Calculated properties

Task: estimate the BLYP result for 15R-SiC (+2.25% [11-20]/[1-100] shear strain).
Answer: electron effective mass m* 0.37 m_e
When unstrained SiC (15R, R3m) is measured, the electron mass is 1 m_e.

Q: What does RS-DDH give for Zn3V2O8 (R-3m)?
A: The theoretical direct gap Eg,dir is 5.271 eV.
In experiments on Zn3V2O8 (Cmce), the band gap is 2.96 eV (powder, UV-vis absorption edge with integrating sphere).

Task: estimate the HSE06 result for rhombohedral Pb3Be2S5 (lead beryllium sulfide) (R3m).
Answer: theoretical bandgap energy 0.69 eV

Q: What does r2SCAN give for M'-type LuTaO4 ((100) in-plane biaxial strain of +2%)?
A: The longest Lu bond length in the first coordination shell is 2.699 Å and the strain component in the direction normal to (100) is -1.132 %.

Q: What does PBEsol give for orthorhombic Ag2GaSbSe4 (Cmme) (using the Ag2InSbSe4 cell parameters)?
A: The mean density of states in a window of roughly ±0.4 eV centred on EF is 0.301 states/eV per atom.

Task: estimate the r2SCAN result for trigonal intermetallic TaNbW2Co8 (P3m1) (-4.5% uniaxial deformation along [1-100], cell otherwise fixed).
Answer: average nearest-neighbor distance 2.374 Å, shortest Ta–X distance (X in the first shell) 2.584 Å and longest Ta bond length in the first coordination shell 2.860 Å

Q: What does rMS-RPBEl give for tetragonal CsRb2MnO4 (cesium rubidium manganese oxide) (I-42m) (P = 0.5 GPa)?
A: The magnetic moment is 0.25 μ_B/atom.

Task: estimate the PBEsol result for tetragonal LaPtPO (P4/nmm).
Answer: mean atomic volume 17.5 A^3/atom

Task: estimate the mBEEF result for monoclinic intermetallic Au3Cu7 (C2/m).
Answer: mean density of states in a window of roughly ±0.2 eV centred on EF 0.269 states/eV per atom

Task: estimate the r2SCAN result for orthorhombic IrB (iridium boride) (Cmcm) ((010) in-plane biaxial strain of +3%).
Answer: mean atomic volume 11.9 A^3/atom

Task: estimate the PBEsol result for triclinic Bi2SO5 (P1) (P = 7.5 GPa).
Answer: theoretical bandgap energy 1.82 eV

Task: estimate the r²SCAN+rVV10 result for rhombohedral As2Ga2S3Te3 (R3m).
Answer: mean atomic volume 23.3 A^3/atom

Task: estimate the PBEsol result for a sheet of MgCl2.
Answer: EA 2.17 eV

Q: What does LDA give for CoPt (P-3m1)?
A: The mean density of states in a window of roughly ±0.2 eV centred on EF is 0.735 states/eV per atom, the average Fermi velocity is 4.788 10⁵ m/s, the DOS spin polarization near EF is -42.35 %, the largest local magnetic moment (spin contribution) is 1.823 Bohr magnetons and the orbital magnetic moment of the most magnetic element is 0.098 Bohr magnetons.
When CoPt (CuAuI type, P4/mmm) is measured, the ordered moment is 1.6 μB (for Co, atomically ordered).

Q: What does TASK give for orthorhombic ordered MgSe0.125Te0.875 (Fmm2) ((100) in-plane biaxial strain of +1.5%) (remark: doubtful)?
A: The electron effective mass m* is 0.33 m_e.

Task: estimate the PBEsol result for tetragonal intermetallic Cr6CoAl (P4/mmm) (remark: doubtful).
Answer: mean atomic volume 11.5 A^3/atom

Task: estimate the N12 result for trigonal Cd6Zn2Se5Te3 (P3m1) (remark: doubtful: it includes the strain energy of another functional's geometry).
Answer: E_form -0.46 eV atom⁻¹

Task: estimate the PET-MAD-S 1.6 (machine-learned potential) result for rhombohedral CsRbBr2I4 (R-3m).
Answer: E_form -1.05 eV atom⁻¹

Q: What does AM05 give for InSbO2 (R-3m)?
A: The mean density of states in a window of roughly ±0.2 eV centred on EF is 0.158 states/eV per atom and the average Fermi velocity is 12.13 10⁵ m/s.

Task: estimate the vdW-DF-C09 result for hexagonal BaSb (barium antimonide) (P6_3/mmc).
Answer: theoretical bandgap energy 0.00 eV

Q: What does LDA give for cubic intermetallic TaCo4Cu (F-43m)?
A: The theoretical bandgap energy is 0.00 eV.

Q: What does HSE06 give for CrAs2Se6 (R3) (+0.8% biaxial strain in the (0001) plane)?
A: The largest local magnetic moment (spin contribution) is 3.025 Bohr magnetons.

Task: estimate the PBEsol result for Na2BaIrO4 (I-4m2).
Answer: mean atomic volume 15.3 A^3/atom

Q: What does r2SCAN give for trigonal CoNiV2Sb4 (cobalt nickel vanadium antimonide) (P-3m1) ((0001) in-plane biaxial strain of +0.75%) (remark: doubtful: the average over energy may be far from the value at the Fermi level itself, and can even change the other way)?
A: The mean density of states in a window of roughly ±0.2 eV centred on EF is 0.751 states/eV per atom.